We ran DFT-PBEsol on VAgK2S4 (space group Fddd, No. 70) and found that its formation energy is -0.96 eV per atom.

When Rb2PbO3 (space group Cmcm) is calculated with DFT-PBEsol, the formation energy is -1.24 eV per atom.

When L12-ordered AgCu3 ((001) biaxial strain, ε = +1%) is calculated with PET-OMat-S (machine-learned potential) (remark: without LO-TO splitting), the highest zone-center phonon frequency is 216 cm⁻¹.

We ran rigid-ion Morse (force field) on Ruddlesden-Popper SnBa2O4 (space group I4/mmm, No. 139) ((001) biaxial strain, ε = -1.5%) and found that its volume is 16.0 Å³ per atom. Experiment gives unstrained SnBa2O4 (I4/mmm) a volume of 16.17 Å³/atom (diffraction).